Within RPBE, TiMo7 (C2/m) is found to have a density of states within about 0.2 eV of the Fermi energy of 0.518 states/eV per atom.

Within r2SCAN, ordered AlSb0.8As0.2 (I-4) is found to have a S-wave velocity of the polycrystalline material of 2.894 km/s and a Debye temperature from elastic constants of 315.2 K.

Within GW (G0W0@PBE), ordered Mg2Si0.5Ge0.5 (R-3m) (under biaxial strain of +1.6% in the (0001) plane) is found to have a computed direct gap Eg,dir of 1.189 eV.

Within revPBE, LiNbO3-type MgSiO3 (-0.8% [1-100] uniaxial strain) is found to have a cell volume per atom of 8.7 Å³/atom. Measurements on unstrained MgSiO3 (Pbca) find a volume of 10.39 Å³/atom (diffraction).

ferroelectric LiNbO3 was studied in GW (G0W0@PBEsol), where its computed direct gap Eg,dir equals 5.255 eV. In the lab, it shows a smallest direct gap of 3.8 eV (single crystal, optical absorption).

CdAs2 (I4122) (+3% biaxial strain in the (001) plane) was studied in r2SCAN, where its strain energy equals 9.215 meV/atom and its direction-averaged in-plane stress σip (positive for tension) equals 1.928 GPa.

Within PBE, Ti3VNi2Al6 (P2/m) is found to have a formation energy from the elements of -0.43 eV atom⁻¹.

Within BLYP, NiPtGeSi (Pm) (remark: doubtful: it includes the strain energy of another functional's geometry) is found to have a formation energy from the elements of -0.31 eV atom⁻¹.

ZrSi2 (Fddd) was studied in PBE, where its compression modulus equals 131 GPa.

RhAl (P-6m2) (in the RhCo lattice) was studied in r2SCAN+rVV10, where its Fermi-level density of states equals 0.543 states/eV per atom and its average Fermi velocity equals 6.518 10⁵ m/s.

ordered CdSe0.75Te0.25 (P4/mmm) was studied in SevenNet-0 (machine-learned potential) (remark: doubtful: it includes the strain energy of another functional's geometry), where its formation energy from the elements equals -0.42 eV atom⁻¹.

Within GFN1-xTB (tight binding), ordered W0.75Mo0.25Se2 (Pmm2) ([100] axis strained by +1.6%, remaining dimensions unchanged) is found to have an effective mass of electrons of 0.77 m_0.

AgTe2Se (I4/mmm) (-4.5% uniaxial strain along [001]) was studied in r2SCAN, where its average Fermi velocity equals 7.254 10⁵ m/s and its σ_uniaxial (tensile > 0) equals -3.557 GPa.

Within PBEsol, PtAuNi2Si4 (Pm) is found to have a cell volume per atom of 13.8 Å³/atom.

alpha-quartz SiO2 (P3221) (-3% biaxial strain in the (0001) plane) was studied in PBEsol, where its minimum optical phonon frequency ω_min at the Γ point (imaginary modes negative) equals 133.1 cm^-1 and its orientationally averaged electronic relative permittivity εr,∞ equals 2.562. When unstrained SiO2 (α-quartz, P3121) is measured, the electronic permittivity is 2.4.

BaAl2ZrO6 (I-42m) was studied in rigid-ion Morse (force field), where its cell volume per atom equals 10.8 Å³/atom.

Within PBE, NiO (R-3m) (+3.6% shear strain between [11-20] and [1-100]) is found to have a total magnetic moment per atom of 0.00 μB per atom.

AuBr (P42/ncm) (+2.4% biaxial strain in the (001) plane, other dimensions held) was studied in PBE+D3(BJ), where its mean nearest-neighbour distance equals 2.477 Å, its shortest Br nearest-neighbour distance equals 2.477 Å and its maximum first-shell bond length around bromine equals 2.477 Å.

Sn2Ge5Si5 (P3m1) ([11-20] axis strained by +3%, remaining dimensions unchanged) was studied in MACE-MPA-0 (machine-learned potential), where its strain energy equals 7.201 meV/atom and its σ_uniaxial (tensile > 0) equals 3.105 GPa.

SrPbHf2O6 (I-42m) was studied in SCAN, where its computed band gap Eg equals 3.84 eV.

A 2D form of AlCl3 (+1% in-plane biaxial strain) was studied in PBEsol, where its conduction band minimum below the vacuum level equals 2.45 eV.

CuAu-type In0.5Ga0.5As (under biaxial strain of +1.5% in the (001) plane) was studied in PBE, where its cell parameter a equals 4.282 Å, its unit-cell edge length c equals 5.896 Å, its density ρ equals 5.135 g/cm^3, its mean nearest-neighbour distance equals 2.571 Å, its shortest In nearest-neighbour distance equals 2.661 Å and its maximum first-shell bond length around indium equals 2.661 Å.

Within MACE-MPA-0 (machine-learned potential), Ru3Co3Ni (R3m) is found to have a formation energy from the elements of 0.17 eV atom⁻¹.

Within r2SCAN, rutile-type NiF2 is found to have a cell volume per atom of 11.0 Å³/atom. Experiment gives NiF2 (P42/mnm) a volume of 11.11 Å³/atom (diffraction).